AlB2N2P (space group Imm2) was studied in PBE (remark: doubtful: it includes the strain energy of another functional's geometry), where its formation energy equals -0.8 eV atom⁻¹.
β-quartz germania was studied in PBE, where its electron band mass equals 0.41 m_0.
ilmenite-type LiNbO3 (space group R-3) (-1.2% biaxial strain in the (0001) plane) was studied in PBEsol, where its calculated Eg equals 4.0 eV. As measured, unstrained LiNbO3 (ferroelectric, congruent, R3c) has an optical gap of 3.94 eV (UV-VIS absorption).
Within PBEsol, Nb3AsP2 (space group Cm) (Cm order with 42% unlike pairs) is found to have a DOS near EF (about ±0.4 eV) of 0.277 states/eV per atom.
Within r²SCAN, Fe3Co2Ni (space group P4/mmm) (+3.6% shear strain between [100] and [001]) is found to have a DOS near EF (about ±0.2 eV) of 0.826 states/eV per atom, a spin polarisation near the Fermi level of -66.98 %, a maximum local spin moment of 3.055 Bohr magnetons, an E_strain of 5.969 meV atom⁻¹ and a stress in shear of 4.624 GPa.
Within PBE, lithia (Li2O) (space group Pn-3m) is found to have a mean atomic volume of 12 Å³/atom. In experiments on Li2O (Fm-3m), the volume is 8.26 Å³/atom (diffraction).
MgCdZnO3 (space group P-3m1) (-1% biaxial strain in the (11-20) plane) was studied in HSE06, where its calculated direct band gap equals 2.629 eV.
Within PBE, AgCuCl2 (space group P3m1) (+1.2% biaxial strain in the (0001) plane) is found to have a unit cell dimension a of 3.993 Å, a cell length c of 6.839 Å, a ρ of 4.261 g cm⁻³, a ⟨dNN⟩ of 2.410 Å, a d_min(Ag–first shell) of 2.568 Å and a d_max from Ag to its first coordination shell of 2.621 Å.
Within PET-MAD-S 1.6 (machine-learned potential), Ag2TaNbO6 (space group R3) is found to have a mean atomic volume of 12 Å³/atom.
InGaTe2 (space group R3m) was studied in r2SCAN+rVV10 (remark: doubtful: it includes the strain energy of another functional's geometry), where its formation energy equals -0.4 eV atom⁻¹.
An ultrathin sheet of HfTaTe4 (+3% biaxial strain in its plane) was studied in vdW-DF2, where its calculated Eg equals 0.0 eV.
Co3Ir2Si10 (space group C2/m) was studied in PBE, where its DOS near EF (about ±0.4 eV) equals 0.339 states/eV per atom.
Within GFN1-xTB (tight binding), SnSi3Ge4 (space group P-43m) (+1% biaxial strain in the (001) plane) is found to have a mean atomic volume of 24 Å³/atom.
GeSSe (space group P3m1) was studied in SevenNet-l3i5+D3(BJ) (machine-learned potential), where its lowest optical-branch frequency at the BZ center (negative for an imaginary mode) equals 130.7 cm⁻¹.
scandium tantalate (ScTaO4) (space group Cmmm) was studied in LAK, where its formation energy equals -3.5 eV atom⁻¹.
Within PBEsol, lutetium trifluoride (LuF3) (space group P-3m1) (at 4 GPa) is found to have a ρ of 7.585 g cm⁻³ and a relative change in volume ΔV/V0 of -3.794 %. Experimentally, LuF3 (Pnma) at ambient pressure has a density of 8.33 g/cm³.